We ran PET-OMat-S+D3(BJ) (machine-learned potential) on chalcopyrite CuInS2 [I-42d] and found that its formation energy per atom is -0.5 eV/atom. As measured, it has a formation enthalpy of -222 kJ/mol (give or take 0.034, from 902 to 1,110 K, by Knudsen-cell mass spectrometry).